Calculations on In2Ga2STe5 [Cm] (+1.5% equibiaxial strain in (100)) with HSE06 hybrid DFT yield a calculated minimum direct band gap of 0.810 eV, a total energy per atom referenced to zero strain of 2.397 meV per atom and a mean in-plane normal stress in the tension-positive convention of 0.799 GPa.
Calculations on N [P63/mmc] with HSE06+D3 yield a calculated minimum direct band gap of 9.334 eV and a total energy with respect to the R-3c structure of 5.54 meV per atom. Experiment gives N2 (Pa-3) an optical gap of 8.5 eV (film, 6 K, VUV absorption).
With HSE06@PBE, we obtain for MgCdZn2O4 [Pm] (-1% equibiaxial strain in (010)) a calculated minimum direct band gap of 2.462 eV.
With r²SCAN+rVV10, we obtain for YSc4N5 [R-3m] a calculated minimum direct band gap of 1.165 eV.
With HSE06 hybrid DFT, we obtain for Na2NbVS4 [P-6m2] a calculated minimum direct band gap of 0.543 eV.
Calculations on Mg2La3LuO8 [Amm2] with DD-RSH-CAM yield a calculated minimum direct band gap of 5.244 eV.
Calculations on Nb2MoO8 [Cmm2] (+3% biaxial strain in the (001) plane) with DFT (PBEsol) yield a calculated minimum direct band gap of 1.502 eV.
With HSE06+D3, we obtain for C3BrN [P21/m] a calculated minimum direct band gap of 4.961 eV and a hole effective mass (harmonic mean over directions) of 1.650 m_e.